Simulation summary

[TASK] cubic perovskite PbSnO3 [Pm-3m]: calculated band gap = 3.1 eV; vs expt.: PbSnO3 (Fd-3m): band gap = 2.8 eV (powder, UV-vis diffuse reflectance)
[r2SCAN] Al₂LuLaO₆ [Pmma, #51]: calculated band gap = 4.8 eV
[PBE] AlGaCu₂S₄ [I4̄, #82], on the lattice of Cu2GaAlSe4: calculated band gap = 0.3 eV
[PBEsol] Cd2C [Fm-3m]: calculated band gap = 0.0 eV
[PBEsol] AlSc₅N₆ [C2/m, #12] (remark: doubtful: the gap is so narrow that the bands may be crossed or inverted): calculated band gap = 0.1 eV
[LDA] NiSrBaAsO₆ [F4̄3m, #216], +2% uniaxial strain along [001]: calculated band gap = 0.0 eV
[PBE] BaSrTi2O6 [Pm]: calculated band gap = 2.2 eV; vs expt.: BaSrTi2O6 (alloy, Pm-3m): band gap = 3.46 eV (film, optical absorption edge)
[vdW-DF] lanthanum aluminate (LaAlO₃) [Imma, #74]: calculated band gap = 4.0 eV; vs expt.: LaAlO3 (amorphous): band gap = 5.6 eV
[GW (G₀W₀@PBE)] zincblende SiGe [F4̄3m, #216], +1.5% biaxial strain in the (001) plane, other dimensions held: calculated band gap = 0.9 eV; vs expt.: Si0.5Ge0.5 (alloy, amorphous): optical gap = 1.43 eV (film, hydrogenated a-Si,Ge:H, about 50 at.% Ge, magnetron sputtered, Tauc plot)
[r2SCAN+SOC] In₃Au [Pm3̄n, #223], on the lattice of AuTl3: calculated band gap = 0.0 eV
[HSEsol] hafnium disulfide (HfS₂), 2D sheet: calculated band gap = 2.0 eV
[HSE06@PBE] cesium hexafluorohafnate (Cs₂HfF₆) [P3̄m1, #164]: calculated band gap = 10.0 eV
[r2SCAN] ZrTiSiGe [Pmmm]: calculated band gap = 0.0 eV
[HSE06@PBE] Hf₂BiLiO₆ [R3, #146]: calculated band gap = 4.3 eV
[GLLB-SC] Zn4HfGeSi2N8 [P1]: calculated band gap = 3.9 eV
[HSE06+D3(BJ)-ATM] TiScLu₂O₆ [I4/m, #87]: calculated band gap = 0.0 eV